Simulation summary

Within r2SCAN+D3(BJ)-ATM, C12H16CdN2O8 (C2/m) (at p = 3 GPa) is found to have a conduction-band effective mass of 1.73 mₑ. Within DFT-r2SCAN, La2 Mn2 O5 (Pbam) is found to have an enthalpy of formation of -2.9 eV per atom. Within DFT (LDA), F3 Sb1 (Ama2) is found to have a computed energy band gap of 4.3 eV. When it is measured, the optical gap is 4.3 eV (UV-vis-NIR absorption edge). Fe2CoMn3 (P2/m) (at 4 GPa) was studied in DFT-HSE06, where its net magnetic moment μ equals 0.0 Bohr magnetons per atom. CaZnAs (C2/m) was studied in OFR2, where its directional harmonic mean hole mass ⟨1/mh*⟩⁻¹ equals 0.794 mₑ. Within DFT-r2SCAN, Ga2 Li1 Sc2 (P4/mbm) is found to have a density of states within about 0.2 eV of the Fermi energy of 0.712 states/eV per atom. Se1 Te1 (C2/m) ((001)-plane biaxial strain: -2%) was studied in DFT (LDA) (remark: doubtful: it relaxed to a cell whose proportions differ from the given one's by over 8%), where its density of states within about 0.2 eV of the Fermi energy equals 0.340 states/eV per atom, its Fermi-surface average of vF equals 7.971 10⁵ m/s, its energy relative to the unstrained structure equals 3.779 meV atom⁻¹ and its average in-plane stress (tensile positive) equals -1.116 GPa. K2TeO4 (I4/mmm) was studied in DFT-r2SCAN, where its ΘD (elastic) equals 428.5 K. Within DFT-r2SCAN, ordered Si1.5Ge0.5C (C222) (at p = 3 GPa) is found to have a density of states within about 0.4 eV of the Fermi energy of 0.076 states/eV per atom. Within BLYP, Mg5In (Amm2) is found to have an enthalpy of formation of 0.0 eV per atom. Within GFN1-xTB (tight binding), Se6 Ti1 Zr2 (P-31m) (remark: doubtful: it relaxed to a cell whose proportions differ from the given one's by over 8%) is found to have a density of states within about 0.2 eV of the Fermi energy of 1.331 states/eV per atom, a stiffness matrix element C11 of 79.46 GPa, a stiffness matrix element C12 of 26.30 GPa, a stiffness matrix element C13 of 22.58 GPa, a stiffness matrix element C33 of 66.61 GPa and a stiffness matrix element C44 of -5.65 GPa. Within DFT-r2SCAN, Cu2ZnSnS4 (Pmn21) (+1.2% biaxial strain in the (010) plane) is found to have an energy relative to the unstrained structure of 2.340 meV atom⁻¹ and an average in-plane stress (tensile positive) of 1.586 GPa. Fe4 Ga1 Ge1 Ni2 (P-4m2) was studied in MACE-MPA-0 (machine-learned potential), where its stiffness matrix element C44 equals 109.2 GPa, its Poisson's ratio νH in the Hill approximation equals 0.382, its longitudinal wave velocity of the polycrystalline aggregate equals 5.277 km/s, its polycrystalline shear wave velocity equals 2.308 km/s and its ΘD (elastic) equals 338.1 K. Cr1 Ni10 W1 (Cm) was studied in DFT-r2SCAN (remark: doubtful), where its net magnetic moment μ equals 0.5 Bohr magnetons per atom. Within DFT-r2SCAN, Ga1 Mg3 Sn4 (Pmmm) is found to have a maximum first-shell bond length around gallium of 3.232 Å. Ir1 Ti3 (Fm-3m) was studied in r2SCAN+D3(BJ)-ATM (remark: not the ground state), where its net magnetic moment μ equals 0.7 Bohr magnetons per atom.